Calculated properties

* Cd2SiGeN4 (space group I-4), 1 + 1 superlattice: GGA-PBEsol mean atomic volume 12.4 Å³ per atom
* InTi3 (space group Pmmn): r²SCAN calculated energy band gap 0.00 eV
* MoWGe4 (space group Cmme), 2 + 2 superlattice: GGA-PBEsol mean atomic volume 14.9 Å³ per atom
* zircon-type LuVO4 (space group I41/amd): LAK (remark: doubtful: it includes the strain energy of another functional's geometry) formation energy per atom -3.32 eV atom⁻¹
* CuZr4As (space group P4/mcc): r²SCAN calculated density 7.128 g cm⁻³, average nearest-neighbor distance 2.781 angstrom, lattice constant a 6.558 angstrom, c-axis lattice parameter 5.453 angstrom, avg. distance from As to its 10 NNs 2.825 angstrom
* Ca4CdPb2 (space group R-3m): HSE calculated energy band gap 0.00 eV
* AgCaBa (space group Cmcm): optPBE-vdW (remark: doubtful: it includes the strain energy of another functional's geometry) formation energy per atom -0.22 eV atom⁻¹
* ordered K0.5Rb0.5CuC2 (space group P4/mmm), 2/2 superlattice: SOGGA11-X calculated energy band gap 4.86 eV
* ordered BaZn0.5Hg0.5O2 (space group P2_1/m), 2/2 superlattice: HSE calculated energy band gap 3.77 eV
* HfTiNb4 (space group Amm2), 1 + 1 superlattice: HISS mean atomic volume 18.5 Å³ per atom
* LaTeO (space group Cmce): SevenNet-l3i5 (machine-learned potential) θD^el 243.4 K
* Ta4Al3Si3 (space group P2/c), 2 + 2 superlattice: DFT-LDA density of states within about 0.4 eV of the Fermi energy 0.414 states/eV per atom
* Hf2OsIn3 (space group P63/mmc): r²SCAN calculated density 12.43 g cm⁻³, average nearest-neighbor distance 2.880 angstrom, lattice constant a 5.561 angstrom, c-axis lattice parameter 8.893 angstrom, avg. distance from In to its 6 NNs 2.771 angstrom
* PdCoSi2 (space group Pmn2_1), 2/2 superlattice: SOGGA formation energy per atom -0.67 eV atom⁻¹
* ordered CdSe0.25Te0.75 (space group P3m1): r²SCAN formation energy per atom -0.60 eV atom⁻¹
* ordered AgBr0.5I0.5, 2D sheet: HSE06@PBE calculated energy band gap 2.70 eV
* VMn2Si (space group F-43m): rMS-RPBEl density of states within about 0.4 eV of the Fermi energy 0.714 states/eV per atom, DOS spin polarization near EF 25.83 %, maximum local spin moment 2.330 μB
* ordered Mg2Zn0.5Hg0.5As2 (space group P3m1), 1/1 superlattice: GGA-PBEsol c44 23.30 GPa, median optical transition energy 2.808 eV, VRH Poisson's ratio 0.309, aggregate compressional wave velocity VP 4.230 km s⁻¹, isotropic aggregate VS 2.223 km s⁻¹, θD^el 269.9 K
* Cd2ScLaCs2S6 (space group C2/m), 1/1 superlattice: r²SCAN calculated energy band gap 2.62 eV
* Ni3Au (space group C2/m): TM (remark: doubtful: it includes the strain energy of another functional's geometry) formation energy per atom 0.13 eV atom⁻¹
* Hf2YN3 (space group P-3m1): revTPSS density of states within about 0.4 eV of the Fermi energy 0.250 states/eV per atom
* Cu2BaO2 (space group I4_1/amd): HSE lattice constant a 5.755 angstrom, c-axis lattice parameter 10.07 angstrom, calculated density 5.906 g cm⁻³, average nearest-neighbor distance 1.998 angstrom, avg. distance from Cu to its 2 NNs 1.841 angstrom [lab value: a = 5.722, c = 10.064 Å (diffraction)]
* Bi2InSr (space group P4/mmm): GGA-PBEsol mean atomic volume 30.0 Å³ per atom
* BiCs2SbS4 (space group R3m), 2/2 superlattice: HSE formation energy per atom -0.71 eV atom⁻¹
* NaLiPbGeBr6 (space group R3): HSE06+BSE binding energy Eb of the lowest-energy direct exciton 0.707 eV, optical gap (lowest bright exciton) 3.247 eV, refractive index at 589 nm including excitonic effects 2.269
* MgGeSbAs (space group I2_12_12_1), 3/3 superlattice: GGA-PBEsol mean atomic volume 27.7 Å³ per atom
* PbZrO3 (space group Amm2): vdW-DF-C09 orientationally averaged effective hole mass (harmonic average) 0.595 m_e
* Y2SrS4 (space group P2/m): GGA-PBEsol orientationally averaged effective hole mass (harmonic average) 0.697 m_e
* SrO4 (space group P2/m): r²SCAN density of states within about 0.4 eV of the Fermi energy 1.056 states/eV per atom
* AgO (space group C2/m): r2SCAN+D3(BJ) (remark: doubtful: two programs disagree under rev-vdW-DF2) lattice constant a 6.097 angstrom, c-axis lattice parameter 6.048 angstrom
* RuCoFeCr (space group I-4m2), 3/3 superlattice: GGA-PBEsol (remark: doubtful) formation energy per atom 0.07 eV atom⁻¹
* B2 LiMg: r²SCAN mean atomic volume 20.2 Å³ per atom